Calculated properties

1. Ag1 Br2 Cs3 (I4/mmm, No. 139): MACE-MPA-0 (machine-learned potential) Hill shear modulus 3.33 GPa, polycrystalline Young's modulus (Hill) 8.53 GPa, second-order elastic constant C11 10.55 GPa, second-order elastic constant C12 5.39 GPa, second-order elastic constant C13 2.31 GPa, second-order elastic constant C33 16.97 GPa
2. α-mercury(II) sulfide, -0.8% biaxial strain in the (11-20) plane: HSE06+D3(BJ) (remark: without LO-TO splitting) top zone-centre optical mode 349 cm-1; vs observed: unstrained HgS (P3121): highest zone-centre phonon 342 cm⁻¹ (Raman and infrared spectroscopy)
3. Au1 Ca1 Cu1 La1 (F-43m, No. 216): HSE calculated energy gap 0.00 eV
4. Al2 In1 O6 Sc1 (P-3m1, No. 164): GGA-PBEsol total (electronic + ionic) dielectric constant 13.5
5. Nb1 O8 V1 Y2 (I-4, No. 82): HSE volume 12.1 A^3/atom
6. Cd1 S1 Se1 Zn1 (Pm, No. 6): GGA-PBEsol (remark: doubtful) ε_∞ (isotropic average) 6.881, n_avg (long-wavelength limit, mean over directions) 2.623
7. B2 Ga1 In1 P3 Sb1 (Cm, No. 8), on the lattice of InGaB2As3Sb: r²SCAN lowest ω_opt(Γ) (< 0 if imaginary) 56.05 cm-1
8. Co1 Rh1 Ta1 Zn1 (I-4m2, No. 119), at 20 GPa: HSE lowest ω_opt(Γ) (< 0 if imaginary) 170.7 cm-1
9. FeNiP (P4/nmm): r²SCAN magnetic moment 0.39 μB per atom
10. Cs2 F4 K1 Rb1 (P2/m, No. 10): HSE06+BSE lowest direct exciton binding energy 1.313 eV, optical gap (lowest bright exciton) 6.112 eV, 589 nm refractive index with excitonic contributions included 1.576
11. ZnCN2 (I-42d), -1.5% uniaxial strain along [110], other dimensions held: r²SCAN ⟨d_NN⟩ 1.407 angstrom, shortest bond length from N to its first coordination sphere 1.221 angstrom, largest N–ligand distance in the first coordination shell 1.223 angstrom
12. NbNiCd (F-43m): MACE-MPA-0 (machine-learned potential) longitudinal acoustic velocity (polycrystalline average) 4.834 km s⁻¹, polycrystalline shear wave velocity 2.207 km s⁻¹, Debye temperature from elastic wave velocities 283.3 K
13. InAlP2 (P-4m2): r²SCAN total (electronic + ionic) dielectric constant 10.9
14. Ir1 Ru2 Sc3 (P4/mmm, No. 123): r2SCAN+rVV10 volume 16.2 A^3/atom
15. Ca2 Ga3 Ge1 (Cm, No. 8): HSE calculated energy gap 0.00 eV
16. N6 Nb5 Ta1 (P-62m, No. 189): GGA-PBEsol K_0 345 GPa
17. Cu1 Y4 Zn1 (P4/mmm, No. 123), on the lattice of Y4AgZn: HSE density of states within about 0.2 eV of the Fermi energy 0.692 states/eV per atom
18. KInW2O8 (potassium indium double tungstate) (P-3m1, No. 164): GGA-PBEsol (remark: doubtful) CBM effective mass 2.87 m₀
19. Ni6 Sc4 Ti1 V1 (C2/m, No. 12), at 10 GPa: PET-OMAD-S (machine-learned potential) (remark: without LO-TO splitting) top zone-centre optical mode 313 cm-1
20. Ag2 K1 Rb1 Te2 (C2/m, No. 12): HSE calculated energy gap 1.29 eV
21. ScNi4Ag (F-43m): GGA-PBEsol Hill shear modulus 86.45 GPa, polycrystalline Young's modulus (Hill) 222.6 GPa, second-order elastic constant C11 274.4 GPa, second-order elastic constant C12 124.4 GPa, second-order elastic constant C44 95.06 GPa, Poisson's ratio (Voigt–Reuss–Hill average) 0.287
22. AlInV2O8 (C2/m): GGA-PBEsol Hill shear modulus 54.59 GPa, polycrystalline Young's modulus (Hill) 137.8 GPa, largest normal-mode wavenumber at the simulation cell's Brillouin-zone center 965.5 cm-1, enthalpy of mixing ΔH_mix from the Cmcm end members InVO4 and AlVO4 -4.376 meV per atom, Poisson's ratio (Voigt–Reuss–Hill average) 0.263, longitudinal acoustic velocity (polycrystalline average) 6.326 km s⁻¹
23. Ge1 Si5 (I-4m2, No. 119): DFT-LDA volume 20.1 A^3/atom
24. Mg1 S2 Sc1 (R-3m, No. 166): SCAN density of states within about 0.2 eV of the Fermi energy 0.421 states/eV per atom, average electron speed at the Fermi level 4.645 10⁵ m/s
25. Ba1 Ga1 In1 Pd1 (R3m, No. 160): GGA-PBEsol volume 26.1 A^3/atom
26. Ru3 Sb2 Ti2 (R3m, No. 160): HSE ΔH_f -0.82 eV atom⁻¹
27. NbAuAl2 (P4/mmm), -2% biaxial strain in the (100) plane: PET-OMat-S (machine-learned potential) strain energy 8.704 meV per atom, mean in-plane stress σ_∥ (positive = tensile) -4.328 GPa
28. O6 Pb1 S1 Sr1 (P312, No. 149): GGA-PBEsol ΔH_f -1.42 eV atom⁻¹
29. Al2 As1 Ga2 Sb3 (Pmm2, No. 25): r²SCAN ΔH_f -0.29 eV atom⁻¹
30. Co2 Nb1 Si2 Ta1 (P-4m2, No. 115), -1.5% biaxial strain in the (001) plane: MACE-MPA-0 (machine-learned potential) volume 15.0 A^3/atom
31. cubic thallium fluorosilicate: B3PW91 calculated energy gap 6.60 eV
32. S1 Sc3 Se1 (P2/m, No. 10): r²SCAN ρ 3.934 g/cm^3, ⟨d_NN⟩ 2.624 angstrom, a 6.361 angstrom, lattice parameter b 3.656 angstrom, unit cell dimension c 9.178 angstrom, lattice angle β of the conventional cell 103.4 deg